Compound, Space group, Case, experimental value, Method, Remark, Result
HgZn3S3Se, R3m, "neutral Se-on-S antisite (site 5 of 6), 48-atom cell", -, DFT-HSE06, -, calculated largest spacing between adjacent energy levels near the Fermi level 1.396 eV; calculated ε(lowest unoccupied) − ε(highest occupied) 1.396 eV
Tl6SBr4, "P4/mnc, No. 128", "Cd on the Tl site (site 1 of 2), substitution level 1/24", -, DFT-HSE06, -, calculated largest spacing between adjacent energy levels near the Fermi level 0.943 eV; calculated ε(lowest unoccupied) − ε(highest occupied) 0.855 eV; total spin magnetic moment of the cell 1 μB; maximum atom-resolved spin moment 0.261 μB
B-type Sc2O3, C2/m, -, "Sc2O3 (cubic, Ia-3): band gap 6.0 eV", HISS, -, calculated largest spacing between adjacent energy levels near the Fermi level 6.131 eV; calculated ε(lowest unoccupied) − ε(highest occupied) 6.131 eV
two-layer pseudowollastonite (CaSiO3), "C2/c, No. 15", "Se on the Si site (site 1 of 2), substitution level 1/6", -, DFT-r2SCAN, -, calculated largest spacing between adjacent energy levels near the Fermi level 2.814 eV; calculated ε(lowest unoccupied) − ε(highest occupied) 2.814 eV
orthorhombic BaSiO3, -, -, -, DD-RSH-CAM, -, calculated largest spacing between adjacent energy levels near the Fermi level 8.622 eV; calculated ε(lowest unoccupied) − ε(highest occupied) 8.622 eV
InGaAl4As6, Cm, "neutral As vacancy (site 6 of 6), 36-atom cell", -, DFT-HSE06, -, calculated largest spacing between adjacent energy levels near the Fermi level 0.967 eV; calculated ε(lowest unoccupied) − ε(highest occupied) 0.000 eV
Ga7P3As2Sb2, "Cm, No. 8", -, -, DFT-HSE06, -, calculated largest spacing between adjacent energy levels near the Fermi level 1.336 eV; calculated ε(lowest unoccupied) − ε(highest occupied) 1.336 eV
GaB4P5, "Imm2, No. 44", "Si on the B site (site 1 of 2), substitution level 1/12", -, DFT-r2SCAN, -, calculated largest spacing between adjacent energy levels near the Fermi level 0.454 eV; calculated ε(lowest unoccupied) − ε(highest occupied) 0.000 eV
AuAgF6, "P312, No. 149", "Pd on the Ag site, substitution level 1/6", -, DFT-HSE06, doubtful: the cell isn't fully relaxed, calculated largest spacing between adjacent energy levels near the Fermi level 0.770 eV; calculated ε(lowest unoccupied) − ε(highest occupied) 0.025 eV; total spin magnetic moment of the cell 3 μB; maximum atom-resolved spin moment 0.630 μB
Fr4TeO5, "I4, No. 79", "Ta on the Te site, substitution level 1/4", -, r2SCAN+D3(BJ)-ATM, doubtful: the cell's symmetry or starting geometry may have kept it from a lower structure, calculated largest spacing between adjacent energy levels near the Fermi level 1.800 eV; calculated ε(lowest unoccupied) − ε(highest occupied) 0.409 eV
YScAs2O8, "I-4m2, No. 119", -, -, DD-RSH-CAM, -, calculated largest spacing between adjacent energy levels near the Fermi level 7.942 eV; calculated ε(lowest unoccupied) − ε(highest occupied) 7.942 eV
Tl3BO3, "P63/m, No. 176", -, -, evGW@r2SCAN, -, calculated largest spacing between adjacent energy levels near the Fermi level 2.479 eV; calculated ε(lowest unoccupied) − ε(highest occupied) 2.479 eV
ordered GeS0.5Se1.5, "Cm, No. 8", "Te on the Se site (site 1 of 3), substitution level 1/18", -, r2SCAN+rVV10, -, calculated largest spacing between adjacent energy levels near the Fermi level 1.284 eV; calculated ε(lowest unoccupied) − ε(highest occupied) 1.284 eV
monoclinic AlNbO4, "C2/m, No. 12", "Sn on the Al site, substitution level 1/6", -, DFT (LDA), -, calculated largest spacing between adjacent energy levels near the Fermi level 3.470 eV; calculated ε(lowest unoccupied) − ε(highest occupied) 0.048 eV
K2CdAsH, "P21/m, No. 11", "neutral H vacancy, 30 atoms/cell", -, DFT-HSE06, -, calculated largest spacing between adjacent energy levels near the Fermi level 0.717 eV; calculated ε(lowest unoccupied) − ε(highest occupied) 0.717 eV; total spin magnetic moment of the cell 1 μB
MgZn2Se2Te, "P3m1, No. 156", -, -, LC-ωPBE, -, calculated largest spacing between adjacent energy levels near the Fermi level 5.885 eV; calculated ε(lowest unoccupied) − ε(highest occupied) 5.885 eV
ordered In0.5Al0.5P, "Pmm2, No. 25", "neutral Al vacancy (site 3 of 3), 24 atoms/cell", "In0.5Al0.5P (alloy, F-43m): smallest direct gap 2.69 eV (film, 5 K)", DFT-PBEsol, -, calculated largest spacing between adjacent energy levels near the Fermi level 0.991 eV; calculated ε(lowest unoccupied) − ε(highest occupied) 0.000 eV
MgC2, P42/mnm, "Pb substituting for Mg, 1 in 16", -, DD-r2SCANH, -, calculated largest spacing between adjacent energy levels near the Fermi level 3.120 eV; calculated ε(lowest unoccupied) − ε(highest occupied) 3.120 eV
Ge7S2Te5, "Cm, No. 8", "neutral S-on-Te antisite defect (site 1 of 5), 56 atoms/cell", -, DFT-HSE06, -, calculated largest spacing between adjacent energy levels near the Fermi level 0.787 eV; calculated ε(lowest unoccupied) − ε(highest occupied) 0.787 eV
InTaO4, "C2/m, No. 12", "W on the Ta site, substitution level 1/6", -, RS-DDH, -, calculated largest spacing between adjacent energy levels near the Fermi level 3.073 eV; calculated ε(lowest unoccupied) − ε(highest occupied) 2.723 eV; total spin magnetic moment of the cell 1 μB
KNiRhCl6, "P312, No. 149", -, -, DD-r2SCANH, -, calculated largest spacing between adjacent energy levels near the Fermi level 4.548 eV; calculated ε(lowest unoccupied) − ε(highest occupied) 4.548 eV; maximum atom-resolved spin moment 1.719 μB
K2SnHfSe4, P2/m, -, -, r2SCANh, -, calculated largest spacing between adjacent energy levels near the Fermi level 0.691 eV; calculated ε(lowest unoccupied) − ε(highest occupied) 0.691 eV
In2Al2BAs5, "R3m, No. 160", -, -, PBE0, -, calculated largest spacing between adjacent energy levels near the Fermi level 0.588 eV; calculated ε(lowest unoccupied) − ε(highest occupied) 0.588 eV
Cd4HfSnO8, "P2/m, No. 10", -, -, DFT-HSE06, -, calculated largest spacing between adjacent energy levels near the Fermi level 2.468 eV; calculated ε(lowest unoccupied) − ε(highest occupied) 2.468 eV
2H-WTe2, "P63/mmc, No. 194", "Ru on the W site, doped with 12.5% ruthenium", "WTe2 (1T' monolayer, Pmn21): band gap 0.06 eV (monolayer, film, doped, ARPES)", rVV10, -, calculated largest spacing between adjacent energy levels near the Fermi level 0.249 eV; calculated ε(lowest unoccupied) − ε(highest occupied) 0.249 eV
AlN, "Fm-3m, No. 225", -, "AlN (wurtzite, P63mc): band gap 6.1 eV (0 K)", DFT-r2SCAN, -, calculated largest spacing between adjacent energy levels near the Fermi level 5.520 eV; calculated ε(lowest unoccupied) − ε(highest occupied) 5.520 eV
LaTaN2O, Pbcm, "neutral La vacancy, 40-atom cell", "undoped LaTaN2O (perovskite): optical gap 2.0 eV (powder, from absorption onset wavelength, diffuse reflectance)", DFT-PBEsol, "doubtful: the moment doesn't fit the electron count, so bands are partly filled on this k-mesh", calculated largest spacing between adjacent energy levels near the Fermi level 1.091 eV; calculated ε(lowest unoccupied) − ε(highest occupied) 0.000 eV
Al6N3P2As, Pm, "neutral N-on-P antisite (site 1 of 2), 24-atom cell", -, LC-ωPBE, -, calculated largest spacing between adjacent energy levels near the Fermi level 5.190 eV; calculated ε(lowest unoccupied) − ε(highest occupied) 5.190 eV
HfO2, P42/nmc, "W substituting for Hf, 12.5% W", "undoped HfO2 (monoclinic, P21/c): band gap 5.8 eV", DFT-HSE06, -, calculated largest spacing between adjacent energy levels near the Fermi level 2.815 eV; calculated ε(lowest unoccupied) − ε(highest occupied) 2.815 eV; total spin magnetic moment of the cell 2 μB; maximum atom-resolved spin moment 1.127 μB
Pb3S2Se, "C2/c, No. 15", "Sb on the Se site, substitution level 1/6", -, DFT-HSE06, -, calculated largest spacing between adjacent energy levels near the Fermi level 0.447 eV; calculated ε(lowest unoccupied) − ε(highest occupied) 0.000 eV
Ag2HgGeS3Se, "Cm, No. 8", "Ga on the Hg site, substitution level 1/4", -, DFT-HSE06, -, calculated largest spacing between adjacent energy levels near the Fermi level 0.777 eV; calculated ε(lowest unoccupied) − ε(highest occupied) 0.000 eV
cubic double perovskite Sr2AlNbO6, -, "Co on the Nb site, substitution level 1/4", -, DFT-PBEsol, -, calculated largest spacing between adjacent energy levels near the Fermi level 1.154 eV; calculated ε(lowest unoccupied) − ε(highest occupied) 0.000 eV